At the HISS level, a (001)-oriented surface of ThCrS3 (Pnma) (thickness t = 8.8 Å) (remark: not the ground state) shows an ionization potential of 5.0 eV. According to LDA, a (100)-oriented surface of Ga4P3Sb (I-42m) (thickness t = 14.0 Å) (remark: doubtful: it includes the strain energy of another functional's geometry) has a surface energy σ of 1.3 J m⁻². At the HSE06 level, a (11-20)-oriented surface of NaNiO6I (P312) (thickness t = 9.9 Å) shows a surface energy σ of 0.9 J m⁻². According to r2SCAN, a neutral tungsten monovacancy in WZn6 (Fm-3m) (Zn-rich limit, 28-atom supercell) has a defect formation enthalpy ΔHf of 2.5 eV. According to HSEsol+SOC, Nb2Si3C5 (P3m1) has a DOS near EF (about ±0.4 eV) of 0.259 states/eV per atom. According to PBEsol, neutral interstitial tellurium in Pt2AgTe3 (P-3m1) (pure-element reservoirs, 36-atom supercell) (remark: doubtful: a label or description may not fit the structure that was computed) has a defect formation enthalpy ΔHf of 0.4 eV. According to HLE17, Sr2SnI6 (C2/m) has a hole conductivity effective mass (directional harmonic mean) of 1.729 m₀. According to r2SCAN, the (11-20) surface of CsYMnBr6 (P312) (14.0 Å film) has a surface energy σ of 0.2 J m⁻². At the vdW-DF-cx level, a (010)-oriented surface of InAl3As3Sb (Cm) (thickness t = 10.4 Å) shows an E_vac − E_CBM of 4.4 eV. At the HSE06 level, a (001)-oriented surface of BaHfSe3 (Cmcm) (thickness t = 7.8 Å) shows an E_vac − E_CBM of 3.0 eV. At the r2SCAN level, a (001)-oriented surface of Ba2TaN3 (C2/c) (thickness t = 6.6 Å) shows an ionization potential of 3.5 eV. At the r²SCAN+rVV10 level, the (001) surface of Ti3Cu2O (P4132) (5.0 Å film) shows a surface energy σ of 2.5 J m⁻². At the PBEsol level, FeVO4 (Imma) shows a largest local spin magnetic moment μ_spin of 3.527 Bohr magnetons. Experimentally, FeVO4 (P-1) has an ordered moment of 4.51 μB (for Fe, the largest of three sites, along the ellipse's major axis, at 2 K, by neutron diffraction). According to vdW-DF3-opt1, SiC3N4 (Pm) (remark: doubtful: it includes the strain energy of another functional's geometry) has a formation energy of 0.1 eV/atom. According to PET-OMat-S (machine-learned potential), a neutral aluminum monovacancy in LaNi2Al3 (P6/mmm) (pure-element reservoirs, 36-atom supercell) has a defect formation enthalpy ΔHf of 2.1 eV. At the MS1 level, a sheet of NbMoS2Se2 (C2/m) (2 layers) shows a workfunction of 5.9 eV.